Calculated properties

Within r2SCAN+D3(BJ), BiSeBr [P63mc] (+0.75% isotropic strain within the (0001) plane) (remark: without LO-TO splitting) is found to have a highest Γ-point phonon frequency of 188 cm⁻¹. In experiments on BiSeBr (Pnma), the highest zone-centre phonon is 180 cm⁻¹ (film, Raman).
Within v2-sregTM, Al2HfN [Immm] is found to have a DOS near E_F (about ±0.2 eV) of 0.238 states/eV per atom and a mean Fermi velocity ⟨v_F⟩ of 6.262 10⁵ m/s.
Within PBEsol, CuAgTiHf [P4mm] is found to have an average volume per atom of 16.4 Å3/atom.
Within PBEsol, beta-Nb2N is found to have a DOS near E_F (about ±0.4 eV) of 0.431 states/eV per atom.
NiCo3Cr [Cm] was studied in r2SCAN (remark: doubtful), where its net spin moment equals 0.60 μ_B/atom.
Within LDA, GaY4Si3 [Cm] (remark: doubtful: it includes the strain energy of another functional's geometry) is found to have a formation energy from the elements of -0.88 eV/atom.
Within PET-OMat-S (machine-learned potential), ilmenite-type ZnSiO3 (external pressure of 10 GPa) is found to have an average volume per atom of 8.9 Å3/atom. Measurements on ZnSiO3 (C2/c) at ambient pressure find a volume of 11.05 Å³/atom (diffraction).
Within PBEsol, KLiMgTe2 [I-4m2] is found to have a formation energy from the elements of -1.01 eV/atom.
Na2KPOS3 [Cm] was studied in r2SCAN, where its computed minimum direct band gap equals 3.627 eV.
Within PBEsol, CdRuMg2 [Imm2] is found to have an average volume per atom of 16.9 Å3/atom.
Within HSE06, Ni2Ta5 [I4/mmm] (using the Ta5Pd2 cell parameters) is found to have a computed electronic band gap of 0.00 eV.
KH3N3C3O3Cl [R3m] was studied in PBEsol (remark: doubtful: it relaxed to a cell whose proportions differ from the given one's by over 8%), where its elastic constant C44 equals 0.30 GPa.
Within r2SCAN, LiAgGa2S4 [I-4] is found to have a computed minimum direct band gap of 2.560 eV.
zinc-blende SiGe [F-43m] (+0.5% biaxial strain in the (111) plane) was studied in HSE06, where its computed electronic band gap equals 1.11 eV. When Si0.5Ge0.5 (alloy, amorphous) is measured, the optical gap is 1.45 eV (film, hydrogenated a-Si,Ge:H, about 50 at.% Ge, glow discharge, Tauc plot).
NaCl-type CsF (+1.6% [001] uniaxial strain, lateral dimensions fixed) was studied in LDA, where its CBM effective mass equals 0.40 mₑ.
Within PBEsol, A15 RhNb3 (+2% biaxial (111) strain at constant perpendicular cell length) is found to have a softest optical mode frequency at q = 0 (negative if unstable) of 99.90 cm⁻¹.